Calculated properties

compound	symmetry	case	lab value	functional	remark	result
TaCu	R$\bar{3}$m	-	-	DFT (PBE)	-	E$_f$ 0.27 eV atom⁻¹
γ-VH$_2$	-	-	volume = 6.49 Å³/atom (diffraction)	DFT (r2SCAN)	-	V/N 6.1 Å3/atom
SnSiGe$_2$	R3m	+1.6% biaxial strain in the (0001) plane, other dimensions held	-	LAK	-	electronic DOS in a window of about ±0.2 eV centered on the Fermi energy 0.018 states/eV per atom
Cu$_2$CoMnO$_4$	I$\bar{4}$m2	-	-	PW91	-	V/N 9.9 Å3/atom
VSSe	P3m1	on the lattice of SnSSe	-	PBE+D3(BJ)	-	net magnetization 0.38 μB per atom
fcc Co	-	-	Co (cubic close-packed (fcc), nanocrystalline, Fm-3m): ordered moment = 1.8 μB (film, 21.6 nm, for Co, 300 K, SQUID magnetometry)	DFT (r2SCAN)	-	electronic DOS in a window of about ±0.2 eV centered on the Fermi energy 0.697 states/eV per atom; average v$_F$ 5.316 10⁵ m/s; degree of spin polarisation around E$_F$ -65.76 %; maximum local spin moment 1.951 μB
Fe$_2$Co$_3$Ni$_2$	I4mm	+1.2% uniaxial strain along [110]	-	MEAM (force field)	-	energy relative to the unstrained structure 0.672 meV per atom; σ$_{uniaxial}$ (tensile > 0) 1.615 GPa
Fe$_2$CoNi	P4/mmm	-0.5% uniaxial strain along [001]	-	DFT (PBEsol)	-	net magnetization 1.92 μB per atom
PdNi$_3$SiGe$_3$	Pm	-	-	DFT (PBEsol)	-	E$_f$ -0.43 eV atom⁻¹
tetragonal ZrOS	P4/nmm	-2.4% biaxial strain in the (110) plane	-	DFT (r2SCAN)	-	electron effective mass m* 0.41 m_0
CdZnO2	P3m1	-	-	B3LYP+D4	-	computed band gap E$_g$ 1.85 eV
Pb$_2$SnTiO$_6$	Pmm2	-	-	RPBE	doubtful: it includes the strain energy of another functional's geometry	E$_f$ -1.63 eV atom⁻¹
Ni$_3$Fe	R$\bar{3}$m	at 12 GPa	Ni3Fe (Pm-3m) at ambient pressure: volume = 11.14 Å³/atom (diffraction)	SevenNet-0 (machine-learned potential)	-	V/N 10.1 Å3/atom
Al4B2N3As3	P3m1	-	-	rev-vdW-DF2	-	V/N 13.6 Å3/atom
InBr$_3$	-	2D sheet	-	DFT (r2SCAN)	doubtful	hole conductivity effective mass (directional harmonic mean) 1.020 m_0
TaHf$_2$	Fd$\bar{3}$m	-	-	DFT (PBE)	-	E$_f$ 0.55 eV atom⁻¹
antifluorite Rb$_2$Se	-	+0.8% biaxial strain in the (110) plane	-	r2SCAN+D3(BJ)-ATM	-	minimum optical phonon frequency ω$_{min}$ at the Γ point (imaginary modes negative) 77.20 cm⁻¹; mean electronic dielectric constant ε$_∞$ 3.106; static refractive index n(0) averaged over directions 1.762
Hf2Ni3Si	P63/mmc	-	-	DFT (PBE)	-	V/N 13.9 Å3/atom
TaWN$_2$	Pmm2	+1% biaxial strain in the (010) plane, other dimensions held	-	MACE-MPA-0 (machine-learned potential)	-	minimum optical phonon frequency ω$_{min}$ at the Γ point (imaginary modes negative) 109.6 cm⁻¹
CdHgS$_2$	R3m	+0.5% uniaxial strain along [11-20]	-	HSE06@PBE	-	computed band gap E$_g$ 0.96 eV
NbSi$_7$C$_8$	P3m1	-	-	DFT (PBEsol)	-	E$_f$ -0.16 eV atom⁻¹
monoclinic Al2GaInN4	Cm	-2.4% uniaxial strain along [010]	-	DFT (PBEsol)	-	unit cell dimension a 11.94 Å; unit-cell parameter b 3.148 Å; unit-cell edge length c 5.649 Å; mass density 5.217 g/cm^3; average nearest-neighbor distance 1.921 Å; distance from gallium to the closest atom in its first coordination shell 1.919 Å
HgSO4	F-43m	-	-	DFT (LDA)	-	electron effective mass m* 0.44 m_0
β-quartz SiO$_2$	-	-3% biaxial strain in the (11-20) plane	-	DFT (PBE)	-	strain component in the direction normal to (11$\bar{2}$0) 3.162 %
fluorite TiO2	Fm-3m	-	-	DFT (r2SCAN)	-	energy relative to anatase 276.4 meV per atom
CsKTeCl6	F-43m	-2% uniaxial strain along [110]	-	DFT (PBEsol)	doubtful	electron effective mass m* 0.65 m_0
rhombohedral KNbO$_3$	-	+2% uniaxial strain along [0001]	unstrained KNbO3 (P4mm): volume = 12.98 Å³/atom (diffraction)	PET-MAD-S 1.6 (machine-learned potential)	-	V/N 13.3 Å3/atom
InGaN$_2$	Cm	-1.6% uniaxial strain along [100]	-	DFT (PBE)	-	longest In bond length in the first coordination shell 2.202 Å; mean transverse strain ε$_{trans}$ 0.433 %
CoNiCu$_2$	P3m1	-1.6% biaxial strain in the (0001) plane	-	DFT (PBEsol)	-	unit cell dimension a 2.441 Å; unit-cell edge length c 16.52 Å; mass density 9.534 g/cm^3; average nearest-neighbor distance 2.431 Å; distance from copper to the closest atom in its first coordination shell 2.441 Å; longest Cu bond length in the first coordination shell 2.550 Å
InScSTe$_2$	-	2D sheet	-	DFT (PBEsol)	-	minimum optical phonon frequency ω$_{min}$ at the Γ point (imaginary modes negative) 22.68 cm⁻¹
CSi$_3$	P$\bar{4}$m2	+1.5% shear strain between [100] and [001]	-	PET-MAD-S 1.6 (machine-learned potential)	-	energy relative to the unstrained structure 1.218 meV per atom; shearing stress (τ) 1.736 GPa
cubic BaTiO$_3$	Pm$\bar{3}$m	-	volume = 12.87 Å³/atom (diffraction)	DFT (PBEsol)	-	V/N 12.7 Å3/atom